Crystal & Symmetry & Case & experimental value & Functional & Remark & Result \\
\hline
Sr2Mg2Zn3AuGa4 & Cm & - & - & PBEsol & - & density of states within about 0.4 eV of the Fermi level 0.392 states/eV per atom; energy of mixing from SrMgZn2Ga2 and SrMgAu2Ga2 in the P-3m1 structure 0.793 meV/atom \\
monoclinic Ta$_{5}$Nb$_{2}$MoC$_{8}$ & C2/m & vanadium-on-Nb substitution, 1-in-4 replacement & - & HSE06 & - & density of states within about 0.4 eV of the Fermi level 0.278 states/eV per atom \\
V4AgTe8 & I-4m2 & - & - & r2SCAN & - & lattice constant a 7.881 Å; lattice constant c 11.15 Å \\
hexagonal Fe$_{2}$Ga$_{2}$S$_{5}$ & P6$_{3}$/mmc & two-dimensional (2D) nanosheet, 1L & - & rVV10 & not the ground state & work function 4.5 eV \\
Be2H4BNO3F2 & R3 & neutral B-on-Be antisite (site 1 of 2), 52-atom cell, from the pure elements & - & rVV10 & - & defect formation energy 5.1 eV \\
tetragonal FeGa$_{4}$Al & I4/mcm & Ge-on-Al substitution, 1-in-4 replacement & - & PBEsol & - & density of states within about 0.4 eV of the Fermi level 0.600 states/eV per atom; spin polarisation near the Fermi level -7.35 %; net spin moment of the cell 0.743 μB; largest spin moment on one atom 0.198 μB \\
cubic CaAuBi & - & - & volume 26.80 Å³/atom (diffraction) & r2SCAN & - & volume 27 Å³ per atom \\
tetragonal EuMg$_{2}$H$_{6}$ & P4/mmm & neutral H monovacancy (14-fold site), 36-site supercell & - & BEEF-vdW & - & largest spin moment on one atom 6.665 μB \\
rhombohedral Sr$_{2}$P & R$\bar{3}$m & (11$\bar{2}$0) face, thickness t = 6.7 Å & - & PBEsol & - & density of states within about 0.2 eV of the Fermi level 0.651 states/eV per atom \\
rhombohedral La$_{4}$Ni$_{3}$Pb$_{4}$ & R3 & neutral Ni on the Pb site (7-fold site), 33-site supercell & - & PBEsol & - & density of states within about 0.4 eV of the Fermi level 0.764 states/eV per atom \\
monoclinic Ag$_{4}$CdGe$_{2}$S$_{7}$ & Cc & - & - & optB86b-vdW & - & calculated widest gap near the Fermi level 0.724 eV; calculated gap between filled and empty levels 0.724 eV \\
Si$_{2}$Te$_{3}$ & - & neutral Si on the Te site in a sheet, 30-site supercell & - & r2SCAN & - & work function 4.7 eV \\
Sn2GeSe6 & C2/m & sheet, 1 layer & - & r²SCAN+D3(BJ) & - & ionization potential 6.1 eV \\
tetragonal Fe$_{4}$Rh$_{5}$Cu & P4/mmm & - & - & r2SCAN & - & lattice constant a 3.003 Å; lattice constant c 14.73 Å; density 10.02 g/cm³; mean distance to the nearest neighbour 2.559 Å; shortest distance between two atoms 2.523 Å \\
tetragonal CaCuBN & P4/nmm & Pb-on-Ca substitution, 1-in-8 replacement & - & PBEsol & - & substitution energy 4.4 eV \\
VPtSe3Te & Pm & - & - & r²SCAN+D3(BJ) & - & volume 22 Å³ per atom \\